DFT-PBEsol gives BaMg2P2O8 (space group P-3, No. 147) a volume of 15.2 Å³/atom.
DFT (LDA) gives TiNb5 (space group Cmmm, No. 65) (external pressure of 7.5 GPa) a density of states within about 0.2 eV of the Fermi level of 1.532 states/eV per atom.
DFT-PBEsol predicts that germanium carbide (space group R3m, No. 160) (cell parameters taken from SiC) has a static dielectric constant of 10.0.
DFT (r2SCAN) predicts that Pd4Se (space group P-421c, No. 114) has a volume of 15.8 Å³/atom.
DFT-PBEsol predicts that Cu3Au-type TiIr3 ((111)-plane biaxial strain: +2%) has a volume of 14.5 Å³/atom. Experimentally, unstrained TiIr3 (Pm-3m) has a volume of 14.21 Å³/atom (diffraction).
PET-OMat-S (machine-learned potential) gives BaAgGa6 (space group P4/mmm, No. 123) a formation energy of -0.28 eV/atom.
DFT (LDA) gives Cs2SrMnI2Br4 (space group I4/mmm, No. 139) (remark: doubtful: it includes the strain energy of another functional's geometry) a formation energy of -1.65 eV/atom.
PET-MAD-S 1.6 (machine-learned potential) gives Al5P3BiSb (space group R3m, No. 160) a lowest optical phonon at the zone centre (negative if imaginary) of 35.84 cm⁻¹.